| compound | space group | case | experiment | theory | result |
|---|---|---|---|---|---|
| strontium gold oxide (SrAu2O2) | No. 141 | - | - | DFT (PBE) | calculated smallest direct gap 1.63 eV |
| lanthanum copper ruthenium oxide (La2CuRuO6) | No. 2 | - | - | r2SCAN meta-GGA | degree of spin polarisation of a current flowing in the best direction 0.0 %; maximum altermagnetic splitting ΔE_max 0.00 eV; average altermagnetic (AM) splitting of opposite-spin bands 0.000 eV |
| vanadium nickel boride (VNiB) | No. 62 | - | - | DFT (PBE) | calculated density 6.94 g/cm^3; formation energy with respect to competing phases 47 meV/atom; cohesive energy 6.01 eV/atom; D(EF) 0.24 per eV per atom |
| Mn3Rh4As | Im-3m | - | - | r2SCAN meta-GGA | magnetization M 1.8 μB/atom |
| Cu4Mn7O16 | C2221 | - | - | r2SCAN meta-GGA | volume per atom 10 Å3/atom |
| erbium nickel boride (ErNi2B2) | No. 15 | nonmagnetic calculation | - | DFT (PBE) | bulk modulus B 166 GPa |
| TlCl | I41/amd | - | TlCl (Pm-3m): volume = 29.68 Å³/atom (diffraction) | r2SCAN+rVV10 | volume per atom 30 Å3/atom |
| cubic double perovskite caesium silver indium bromide | - | - | - | the Wannier-Mott model (on r2SCAN's masses and permittivity) | calculated binding energy of the exciton associated with the optical gap 0.12 eV |
| manganese aluminum chromium oxide (Mn4Al5Cr3O16) | No. 6 | - | - | r2SCAN+U | volume per atom 10 Å3/atom |
| Cr2 O5 Si1 | No. 141 | - | - | r2SCAN meta-GGA | maximum local magnetic moment 2.37 μB; magnetization 0.00 T; energy of the lowest non-ferromagnetic order relative to the ferromagnetic state -95 meV per magnetic atom |
| bismuth iridium sulfide (BiIrS) | No. 29 | nonmagnetic calculation | - | r2SCAN+rVV10 | E_f -0.3 eV/atom |
| cesium cadmium antimonide (CsCdSb) | No. 194 | element: Cs | - | PBEsol, harmonic | Cs RMS thermal displacement per Cartesian direction at 298 K from PBEsol 0.172 Å |
| calcium manganese ruthenium oxide (Ca2MnRuO6) | No. 14 | - | - | r2SCAN meta-GGA | volume per atom 11 Å3/atom |
| high-temperature trithallium lead pentabromide | - | - | - | HSE06 hybrid DFT | calculated E_gap 3.5 eV |
| sodium nickel oxide (Na5Ni3O8) | No. 12 | - | - | r2SCAN meta-GGA | volume per atom 10 Å3/atom |
| yttrium iron iodide (YFeI) | No. 164 | double counting: following, kelvin: 600 | - | PBEsol+DMFT at 600 K, paramagnetic | charge gap of the paramagnetic DMFT solution 0.0 eV; m*/m_band (DMFT) 1.9; linear specific-heat coefficient γ (DMFT, per f.u.) 14.0 mJ/(mol K²); largest dynamically screened local magnetic moment along a single axis in the paramagnetic phase (DMFT) 0.7 μB; maximum instantaneous local moment along a single axis (DMFT) 1.92 μB |
| magnesium boride (Mg5B14) | No. 191 | - | - | DFT (PBE) | calculated density 2.67 g/cm^3; formation energy with respect to competing phases 67 meV/atom; cohesive energy 5.07 eV/atom; D(EF) 0.12 per eV per atom |
| strontium calcium bromide (Sr2CaBr6) | No. 150 | - | - | r2SCAN+rVV10 | volume per atom 35 Å3/atom |
| Gd-Mg-Ag compound Gd4Mg3Ag9 | No. 221 | - | - | DFT (PBE) | shear modulus 12 GPa; Young's modulus (Y) 33 GPa |
| Na2CdO2 | P21/c | - | - | HSE06 hybrid DFT | calculated smallest direct gap 2.24 eV; calculated density 4.39 g/cm^3; formation energy with respect to competing phases 6 meV/atom |
| LiNbO3 | Ima2 | - | LiNbO3 (R3c): optical gap = 3.8 eV (single crystal, approximate, absorption edge at 330 nm) | HSE06 hybrid DFT | calculated E_gap 3.5 eV |
| europium tantalum nitride (EuTa3N5) | No. 63 | - | - | r2SCAN meta-GGA | volume per atom 12 Å3/atom |
| thortveitite-type dimagnesium diphosphate | - | - | - | DD-r2SCANH | calculated E_gap 9.9 eV |
| Ra2AcNbO6 | C2/m | - | - | DD-r2SCANH with spin-orbit coupling | calculated E_gap 5.3 eV |
| GdNiZnGa3 | Cmcm | - | - | r2SCAN+rVV10 | calculated density 8.23 g/cm^3; formation energy with respect to competing phases 12 meV/atom; cohesive energy 3.87 eV/atom; D(EF) 0.26 per eV per atom |
| B2 Pb1 S4 | No. 9 | - | - | DFT (PBE) | magnetization M 0.0 μB/atom |
| InAlS2 | Fdd2 | - | - | DFT (PBE) | E_f -0.8 eV/atom |
| Br1 I1 Ni1 | No. 186 | - | - | HSE06 hybrid DFT | calculated E_gap 2.4 eV |
| Sc-Ir-Ga compound ScIrGa | No. 189 | - | - | r2SCAN meta-GGA | calculated density 10.01 g/cm^3; formation energy with respect to competing phases 20 meV/atom; cohesive energy 5.58 eV/atom; D(EF) 0.59 per eV per atom |
| trinickel silicide | No. 225 | - | - | r2SCAN meta-GGA | discrepancy between the Ni d states below the Fermi level and those of Pd 0.33 eV |
| Ni-Ir-Cu-Zn compound NiIr4Cu4Zn | No. 85 | nonmagnetic calculation | - | DFT (PBE) | volume per atom 13 Å3/atom |
| potassium calcium antimonide (KCaSb) | No. 216 | - | - | r2SCAN+rVV10 | calculated density 2.89 g/cm^3; formation energy with respect to competing phases 155 meV/atom; cohesive energy 2.81 eV/atom |